Simulation summary

AgKSc₂Se₄ (P2/m) by PET-MAD-S 1.6 (machine-learned potential) => volume 24.2 Å³ per atom
BaSc2ZrO6 (R32) by GGA-PBEsol => volume 13.1 Å³ per atom
AlBGaN₃ (P3m1) by PET-MAD-S 1.6 (machine-learned potential) => volume 9.2 Å³ per atom
As₂BGa (R3m), +1% biaxial strain in the (10-10) plane by CHGNet 0.3.0 (machine-learned potential) => volume 18.3 Å³ per atom
kyanite (Al2SiO5) (P-1), at 4.5 GPa by rigid-ion Morse (force field) => volume 8.9 Å³ per atom; vs experiment: Al2SiO5 (P-1) at ambient pressure: volume 9.17 Å³/atom (diffraction)
B2 AlIr, at 6 GPa by LDA => volume 12.8 Å³ per atom
ordered In₀.₂₅Al₀.₇₅N (Cm) by PET-OMAD-S (machine-learned potential) => volume 11.6 Å³ per atom
wurtzite ZnO (P63mc) by PBE+D3(BJ) => volume 12.1 Å³ per atom; vs experiment: volume 11.80 Å³/atom (diffraction)
2H-Se₂W (P6₃/mmc), +1.2% biaxial strain in the (0001) plane by GFN1-xTB (tight binding) => volume 19.2 Å³ per atom; vs experiment: unstrained Se2W (P63/mmc): volume 20.15 Å³/atom (diffraction)
rock-salt ScSe (Fm-3m) by GGA-PBEsol => volume 19.7 Å³ per atom; vs experiment: volume 20.09 Å³/atom (diffraction)
hcp Ru (P63/mmc) by MACE-MPA-0 (machine-learned potential) => volume 13.9 Å³ per atom; vs experiment: volume 13.55 Å³/atom (diffraction)
C₅Ge₄Si₅ (Cm), -1.2% uniaxial strain along [100] by PET-OMat-S (machine-learned potential) => volume 13.8 Å³ per atom
Heusler CuRh₂Sn, +3.6% biaxial strain in the (001) plane by GGA-PBE => volume 15.4 Å³ per atom; vs experiment: unstrained CuRh2Sn (Fm-3m): volume 14.51 Å³/atom (diffraction)
ideal β-cristobalite GeO₂ by GGA-PBE => volume 21.2 Å³ per atom; vs experiment: GeO2 (P42/mnm): volume 9.23 Å³/atom (diffraction)
AuC₂N₂Na (R3̄) by r²SCAN => volume 17.2 Å³ per atom
S₂Sn (Fd3̄m) by PBE+D3(BJ) => volume 23.1 Å³ per atom
Ag₃Cu₃Sn₂ (Pm) by MACE-MPA-0 (machine-learned potential) => volume 16.9 Å³ per atom
CuFeLa₄O₈ (Cmmm), -1.6% biaxial strain in the (010) plane by GGA-PBEsol => volume 13.8 Å³ per atom
ordered Sn₀.₅Ge₀.₅O₂ (I4̄m2), +2.4% uniaxial strain along [001] by PBE+D3(BJ) => volume 12.7 Å³ per atom
As₂Ga₃In₃N₄ (P3m1) by PET-OMAD-S (machine-learned potential) => volume 16.9 Å³ per atom
HfTa (P4/mmm) by MACE-MPA-0 (machine-learned potential) => volume 20.2 Å³ per atom
Pb2ZrTiO6 (P4/mmm) by GGA-PBEsol => volume 13.2 Å³ per atom
InAl2P2As (Imm2) by GGA-PBEsol => volume 22.8 Å³ per atom
ordered W₀.₅Mo₀.₅O₃ (Imma), -0.5% biaxial strain in the (100) plane by PET-OMAD-S (machine-learned potential) => volume 13.8 Å³ per atom
ordered Ge₀.₅Si₂.₅N₄ (Pm), +3% biaxial strain in the (001) plane by GGA-PBEsol => volume 11.2 Å³ per atom
w-AlN by GGA-PBE => volume 10.7 Å³ per atom; vs experiment: volume 10.43 Å³/atom (diffraction)
cubic MgO₂ by MACE-MPA-0 (machine-learned potential) => volume 9.9 Å³ per atom
Sb (Pm-3m), at 8 GPa by LDA => volume 25.6 Å³ per atom; vs experiment: Sb (Pm-3m) at ambient pressure: volume 31.55 Å³/atom (diffraction)
Al₂As₈Ga₃In₃ (P3m1), +2.4% biaxial strain in the (0001) plane by PET-OMat-S (machine-learned potential) => volume 26.9 Å³ per atom
CsCl-type AlRu by GGA-PBE => volume 13.5 Å³ per atom; vs experiment: volume 13.39 Å³/atom (diffraction)
AgAs₃Cu₄S₄ (Pm), +1.5% biaxial strain in the (001) plane by GGA-PBE => volume 20.5 Å³ per atom
AgAuHg₂ (Pmm2) by PET-OMAD-S (machine-learned potential) => volume 18.7 Å³ per atom